DFT results

* HfAu (space group P4/nmm): PBEsol (remark: without LO-TO splitting) highest zone-center phonon frequency 163 cm⁻¹
* PbGeCl2I2 (space group P-1), on the lattice of SnPbCl2I2: rVV10 (remark: without LO-TO splitting) highest zone-center phonon frequency 247 cm⁻¹
* CaTiV2O8 (space group I-4m2), on the lattice of CaZrV2O8: PET-MAD-S 1.6 (machine-learned potential) (remark: without LO-TO splitting) highest zone-center phonon frequency 892 cm⁻¹
* BiLaMg2O6 (space group #148): HSE06 (remark: without LO-TO splitting) highest zone-center phonon frequency 658 cm⁻¹
* TaPt3Zn2 (space group P4/mmm), on the lattice of VPt3Zn2: PBEsol (remark: without LO-TO splitting) highest zone-center phonon frequency 240 cm⁻¹
* Co4ZrMg (space group #216): PBEsol (remark: without LO-TO splitting) highest zone-center phonon frequency 344 cm⁻¹
* Ba2AsCl (space group P4/mmm): PET-MAD-S 1.6 (machine-learned potential) (remark: without LO-TO splitting) highest zone-center phonon frequency 148 cm⁻¹
* chalcopyrite silver gallium diselenide: LDA (remark: without LO-TO splitting) highest zone-center phonon frequency 250 cm⁻¹ [observed: highest zone-centre phonon 254.8 cm⁻¹ (Raman scattering)]
* HgRb2Te (space group #225): PET-OMat-S+D3(BJ) (machine-learned potential) (remark: without LO-TO splitting) highest zone-center phonon frequency 83 cm⁻¹
* Hg6BeTe7 (space group #160): r2SCAN (remark: without LO-TO splitting) highest zone-center phonon frequency 460 cm⁻¹
* Sn2HfO6 (space group #162): r2SCAN (remark: without LO-TO splitting) highest zone-center phonon frequency 725 cm⁻¹
* SrCu (space group R-3m), -3% uniaxial strain along [0001]: PBEsol (remark: without LO-TO splitting) highest zone-center phonon frequency 183 cm⁻¹